DFT results

* ClK3O (space group Cmcm): r²SCAN net magnetic moment μ 0.00 μB/atom
* O2V(M1): r²SCAN cell volume per atom 9.7 Å³/atom; vs observed: volume 9.79 Å³/atom (diffraction)
* gamma-Fe2SiO4 (space group Fd-3m), element: Fe: r2SCAN, contact part contact contribution to the magnetic hyperfine field at the Fe site 28.0 T
* gamma-BLiO2: the Wannier-Mott model (on r2SCAN's masses and permittivity) exciton binding energy in the hydrogenic Wannier model 0.593 eV, exciton radius in the hydrogenic Wannier-Mott model 4.3 Å
* CCl4-III: r2SCAN+D4 net magnetic moment μ 0.00 μB/atom
* Bi5Sm3Zr (space group P63/mcm): r²SCAN cell volume per atom 29.0 Å³/atom
* CsFeMo2O8 (space group P-3): r2SCAN+U largest local moment 4.05 Bohr magnetons, magnetisation μ0M 0.00 T, energy gain of the FM state over the most stable alternative spin configuration -2 meV per magnetic atom
* FePd3S6Tl2 (space group P-3m1): r²SCAN theoretical minimum direct band gap 0.74 eV
* FeH2MnO4 (space group Pmn21): r²SCAN largest altermagnetic splitting between spin-up and spin-down bands 0.03 eV, average AM spin splitting 0.004 eV, energy of the lowest non-altermagnetic order relative to the lowest altermagnetic order 0.0 meV per magnetic atom
* CoMn2O5(OH) (space group Pmn21): r2SCAN+rVV10 net magnetic moment μ 0.00 μB/atom
* ordered Rb0.5Na0.5Cu3S2 (space group P-1): r²SCAN cell volume per atom 17.5 Å³/atom
* CeFe2P2 (space group I4/mmm): r²SCAN formation energy -0.87 eV per atom
* BaLuAuSe3 (space group Cmcm): rev-vdW-DF2 mass per unit volume 7.98 g/cm³, energy relative to competing phases 26 meV per atom
* ScSi2 (space group Cmcm): r²SCAN modulus of rigidity 74 GPa, E 175 GPa
* FeO4Sb (space group P21/c): a test of r2SCAN+U's magnetic order (no splitting calculated) mean AM spin splitting at the HSE06 level 0.000 eV
* Mg2Ni3CoO6 (space group C2/m): r2SCAN+U largest local moment 2.57 Bohr magnetons, magnetisation μ0M 0.31 T, energy gain of the FM state over the most stable alternative spin configuration -48 meV per magnetic atom
* As2O3 (space group Pnma), ISPIN = 1: r²SCAN theoretical minimum direct band gap 4.08 eV; vs observed: As2O3 (monoclinic, P21/c): band gap 4.0 eV
* SnY3 (space group P63/mmc): GGA-PBE net magnetic moment μ 0.30 μB/atom
* H4P3O3Cl7 (space group P1): r2SCAN+rVV10 net magnetic moment μ 0.00 μB/atom
* CrCsH8N2O8 (space group I-42m): r²SCAN conduction band edge spin splitting 0.01 eV
* PS3Y3 (space group R3c): r²SCAN compression modulus 72 GPa
* As2FeLi2Mo (space group P-4m2): r²SCAN (remark: the magnetic order is undecided) largest local moment 2.64 Bohr magnetons, magnetisation μ0M 0.00 T, abs(P(EF)) 0.0 %, energy gain of the FM state over the most stable alternative spin configuration -1 meV per magnetic atom
* CoO3V (space group Cc): r2SCAN+U theoretical band gap Eg 0.95 eV
* B2N2Ta3Ti (space group Amm2): r²SCAN theoretical band gap Eg 0.00 eV
* YbAgSb (space group Pnma): r²SCAN mass per unit volume 9.17 g/cm³, energy relative to competing phases -24 meV per atom, cohesive energy (E_coh) 3.25 eV per atom, N(EF) 0.31 per eV per atom
* NaBe4P3 (space group P4/mmm): r2SCAN+rVV10 cell volume per atom 14.6 Å³/atom
* Al3FeO8Zn2 (space group R-3m): r2SCAN+U formation energy -2.65 eV per atom
* SiTe3Y (space group P21/c): r2SCAN+rVV10 net magnetic moment μ 0.00 μB/atom
* Ir2VGa (space group Fm-3m): r²SCAN net magnetic moment μ 0.00 μB/atom
* BrISc (space group P63mc): r2SCAN+rVV10 cell volume per atom 29.4 Å³/atom
* BaRbSb (space group P63/mmc): HSE theoretical minimum direct band gap 1.14 eV
* CoPPd5 (space group P4/mmm): r²SCAN modulus of rigidity 64 GPa, E 172 GPa